Computed values

PBEsol gives LaRhSi3 in I4mm (+2.4% shear strain between [100] and [001]) a mean distance to the nearest neighbour of 2.513 Å, a shortest distance from Rh to its first shell of neighbours of 2.362 Å and a longest distance from Rh to its first shell of neighbours of 2.375 Å.
PBEsol predicts that CuAu-ordered Ga2PAs in P-4m2 (-2% biaxial strain in the (001) plane) has a calculated smallest direct gap of 1.133 eV. Experiment gives GaP0.5As0.5 (alloy, F-43m) a smallest direct gap of 2.04 eV (polycrystal, 1e+17 carriers per cm³, 300 K, electroreflectance).
r2SCAN gives wurtzite indium antimonide (shear strain of +0.75% between the [0001] and [11-20] directions) an energy relative to the unstrained cell of 0.101 meV/atom and a shear stress of 0.123 GPa.
PET-OMat-S (machine-learned potential) predicts that Au2AgSn in P-6m2 has a formation energy of -0.1 eV/atom.
LDA gives rhombohedral germanium telluride (ε_biax = -0.8% in the (11-20) plane) a lowest optical phonon at the zone centre (negative if imaginary) of 81.05 cm⁻¹.
rigid-ion Morse (force field) predicts that orthorhombic perovskite strontium zirconate in Pnma has a bulk modulus of 157 GPa. In the lab, it shows a bulk modulus of 157 GPa (powder, quoted from McKnight et al. and Knight and Bull).
TPSS gives KMgYN2 in P-4m2 (under an applied pressure of 3 GPa) (remark: doubtful) a hole mass (harmonic mean over directions) of 2.563 m_e.
LDA predicts that HfZrTiS6 in P3m1 (with the lattice vectors of HfZrTiSe6) has a calculated band gap of 0.5 eV.
PBE+U predicts that RbVI2O8 in P-1 has a magnetic moment of 0.0 μB/atom.
PBE predicts that TiTaGeSi3 in C2 (ε_biax = -3.6% in the (100) plane) has a longest distance from Si to its first shell of neighbours of 3.306 Å and a strain normal to the (100) plane of 1.700 %.
SevenNet-l3i5 (machine-learned potential) gives TiVO4 in Cmmm (-3% uniaxial strain along [001], other dimensions held) an energy relative to the unstrained cell of 11.72 meV/atom and a uniaxial stress, positive in tension of -12.22 GPa.
PET-OMat-S (machine-learned potential) gives Ge3Si3N8 in Pm a formation energy of -0.6 eV/atom.
PBEsol predicts that Pd2In7Sn3 in P3m1 has a density of states within about 0.4 eV of the Fermi level of 0.456 states/eV per atom.
PET-MAD-S 1.6 (machine-learned potential) predicts that Ta3Ga2 in P4/mbm has a volume of 17 Å³/atom.
PBE gives ScGa2AlO6 in Cm a volume of 11 Å³/atom.
CHGNet 0.3.0 (machine-learned potential) gives TaNb3Co8 in R3m (ε_biax = +1.5% in the (0001) plane) a volume of 13 Å³/atom.
LDA gives Ir2Si in P63/mmc (under an applied pressure of 20 GPa) a lowest optical phonon at the zone centre (negative if imaginary) of -99.87 cm⁻¹.
PET-OMat-S (machine-learned potential) gives MgNi4S6 in R-3 a shear modulus (Hill average) of 29.76 GPa, a Young's modulus (Hill average) of 81.56 GPa, an elastic constant C11 of 150.7 GPa, an elastic constant C12 of 81.69 GPa, an elastic constant C13 of 79.35 GPa and an elastic constant C33 of 160.8 GPa.
PET-OMAD-S (machine-learned potential) predicts that ZrGeO4 in I-4m2 has a volume of 12 Å³/atom. As measured, ZrGeO4 (I41/a) has a volume of 10.41 Å³/atom (diffraction).
PBEsol predicts that In2GaAlN4 in P3m1 (P3m1 order with 40% unlike pairs) has a volume of 13 Å³/atom.
r2SCAN gives TiWN in Cm (ε_biax = -2.25% in the (001) plane) a longest distance from Ti to its first shell of neighbours of 2.077 Å and a strain normal to the (001) plane of 2.076 %.
PET-OMAD-S+D3(BJ) (machine-learned potential) predicts that SiSSe in P3m1 has a volume of 18 Å³/atom.
PET-OMat-S (machine-learned potential) predicts that Ni5Te8 in P-3m1 has a formation energy of -0.2 eV/atom.
PET-OMat-S+D3(BJ) (machine-learned potential) predicts that HfZrSe4 in I-4m2 (+1.5% [001] uniaxial strain) (remark: without LO-TO splitting) has a highest zone-center phonon of 207 cm-1.
PBE gives C14 ZrOs2 (under an applied pressure of 3 GPa) a density of states within about 0.4 eV of the Fermi level of 0.908 states/eV per atom.
r2SCAN gives CuTiO2 in R-3m a density of states within about 0.2 eV of the Fermi level of 0.562 states/eV per atom and a mean Fermi velocity of 2.999 10⁵ m/s.
PET-OMat-S+D3(BJ) (machine-learned potential) predicts that lithium hexafluorotitanate (Li2TiF6) in P42/mnm has a shear modulus (Hill average) of 32.21 GPa, a Young's modulus (Hill average) of 81.13 GPa, an elastic constant C11 of 91.31 GPa, an elastic constant C12 of 49.46 GPa, an elastic constant C13 of 30.19 GPa and an elastic constant C33 of 103.8 GPa.
AM05+U gives lithium zinc antimonide (LiZnSb) in P63mc (+2.4% [010] uniaxial strain) an electron effective mass of 0.31 m_e.
r2SCAN predicts that beta-tin in I41/amd (under an applied pressure of 3 GPa) has a density of states within about 0.2 eV of the Fermi level of 0.417 states/eV per atom, a mean Fermi velocity of 13.86 10⁵ m/s, a Drude plasma energy (mean over directions) of 9.328 eV, a Drude plasma energy (in the basal plane) of 9.521 eV, a Drude plasma energy (along c) of 8.931 eV and a resistivity times mean free path, ρλ (mean over directions) of 8.446 10⁻¹⁶ Ω m².
PET-OMat-S+D3(BJ) (machine-learned potential) gives MgBe2Zn3Se6 in P31m a formation energy of -0.8 eV/atom.
PBE gives Li4ZrS3O in Cmc21 (-1.6% [100] uniaxial strain) a hole mass (harmonic mean over directions) of 1.259 m_e, an energy relative to the unstrained cell of 0.786 meV/atom and a uniaxial stress, positive in tension of -0.815 GPa.
r2SCAN gives Ba2MnCoO6 in P4/mmm a density of states within about 0.2 eV of the Fermi level of 0.494 states/eV per atom, a spin polarisation near the Fermi level of -56.69 % and a largest spin moment on one atom of 2.807 μB.